First-principles data

SevenNet-l3i5 (machine-learned potential) gives a two-dimensional crystal of copper difluoride an enthalpy of formation of -1.47 eV atom⁻¹.
SCAN predicts that Cd3SSe2 [P-3m1] (remark: doubtful: it includes the strain energy of another functional's geometry) has an enthalpy of formation of -0.61 eV atom⁻¹.
PBEsol gives cubic Li2TaNbO6 [Fm-3m, no. 225] an enthalpy of formation of -2.58 eV atom⁻¹.
PBE gives MoN [P63/mmc] (remark: doubtful: it includes the strain energy of another functional's geometry) an enthalpy of formation of -0.43 eV atom⁻¹. In experiments on MoN (phase not stated), the formation enthalpy is -17 kcal/mol.
vdW-DF-cx predicts that Ru4GeSi3 [R3] (remark: doubtful: it includes the strain energy of another functional's geometry) has an enthalpy of formation of -0.53 eV atom⁻¹.
LDA predicts that Zn6SeS2Te3 [P31m] has an enthalpy of formation of -0.44 eV atom⁻¹.
LDA predicts that monoclinic Cs2Ge2Cl3Br3 [Cm, no. 8] has an enthalpy of formation of -1.48 eV atom⁻¹.
PBEsol predicts that tetragonal InPbS2 [P4/mmm, no. 123] has an enthalpy of formation of -0.48 eV atom⁻¹.
PBE gives tetragonal Sc10CrBi5 [I422, no. 97] an enthalpy of formation of -0.43 eV atom⁻¹.
PBEsol predicts that Ga3Al4NAs6 [R3m] has an enthalpy of formation of -0.31 eV atom⁻¹.
PBEsol gives rhombohedral KNbO3 [R3m] an enthalpy of formation of -2.65 eV atom⁻¹. Measurements on KNbO3 (orthorhombic perovskite, Amm2) find a formation enthalpy of -1336 kJ/mol (powder, 298 K, oxide melt solution calorimetry with thermochemical cycle).
PBE gives monoclinic In2GaAlO6 [Cm, no. 8] an enthalpy of formation of -1.85 eV atom⁻¹.
PBE+U predicts that orthorhombic BaV2O4 [Pca2_1, no. 29] has an enthalpy of formation of -2.55 eV atom⁻¹.
PBE+D3(BJ) predicts that trigonal TaPtS2Se2 [P-3m1, no. 164] has an enthalpy of formation of -0.62 eV atom⁻¹.
r2SCAN predicts that rhombohedral TiNbN2 [R-3m, no. 166] has an enthalpy of formation of -1.58 eV atom⁻¹.
PBEsol gives monoclinic MnFe2 [C2/m, no. 12] (remark: doubtful) an enthalpy of formation of 0.01 eV atom⁻¹.
PBE gives orthorhombic SnGePbSiO8 [Imm2, no. 44] (remark: doubtful: it includes the strain energy of another functional's geometry) an enthalpy of formation of -1.42 eV atom⁻¹.
PET-MAD-S 1.6 (machine-learned potential) predicts that rhombohedral MgSnSb2 [R3m, no. 160] has an enthalpy of formation of -0.17 eV atom⁻¹.
PBE+U gives orthorhombic GdIr2Ga3 [Cmcm, no. 63] an enthalpy of formation of -0.62 eV atom⁻¹.
PBE gives tetragonal Al2AgCuCl8 [P-4, no. 81] an enthalpy of formation of -1.22 eV atom⁻¹.
r2SCAN predicts that trigonal SnGeSi2O8 [P3m1, no. 156] has an enthalpy of formation of -2.24 eV atom⁻¹.
PET-MAD-S 1.6 (machine-learned potential) gives rhombohedral LiSn2As2 [R-3m, no. 166] an enthalpy of formation of -0.27 eV atom⁻¹.
PBE+D3 gives orthorhombic BiSbTe3 [Pmc2_1, no. 26] (remark: doubtful: it includes the strain energy of another functional's geometry) an enthalpy of formation of -0.12 eV atom⁻¹.
PBE gives tetragonal KTlF4 [I4/mcm, no. 140] (remark: doubtful) an enthalpy of formation of -2.18 eV atom⁻¹.
r2SCAN predicts that cubic W3Sb7 [Im-3m, no. 229] has an enthalpy of formation of 0.20 eV atom⁻¹.
MACE-MPA-0 (machine-learned potential) predicts that cubic AuNiZn2 [Fm-3m, no. 225] has an enthalpy of formation of -0.18 eV atom⁻¹.
SevenNet-l3i5 (machine-learned potential) predicts that trigonal ZrRuN2 [P-3m1, no. 164] has an enthalpy of formation of -0.40 eV atom⁻¹.
SCAN gives PdPtSn2 [Pmn21] (remark: doubtful: it includes the strain energy of another functional's geometry) an enthalpy of formation of -0.59 eV atom⁻¹.
PBE predicts that orthorhombic HfZr3S8 [Pmm2, no. 25] (remark: doubtful: it includes the strain energy of another functional's geometry) has an enthalpy of formation of -1.34 eV atom⁻¹.
LDA predicts that tetragonal Ca2ScNbO6 [P4/mmm, no. 123] (remark: doubtful: it includes the strain energy of another functional's geometry) has an enthalpy of formation of -3.35 eV atom⁻¹.
PET-MAD-S 1.6 (machine-learned potential) predicts that cubic zirconium(IV) telluride [Pa-3, no. 205] (remark: doubtful: it includes the strain energy of another functional's geometry) has an enthalpy of formation of -0.80 eV atom⁻¹. Experimentally, ZrTe2 (P-3m1) has a formation enthalpy of -294.1 kJ/mol (powder, 298.15 K, fluorine combustion calorimetry).
MS2 gives tetragonal HfZrSi2O8 [I-4m2, no. 119] (remark: doubtful: it includes the strain energy of another functional's geometry) an enthalpy of formation of -3.34 eV atom⁻¹.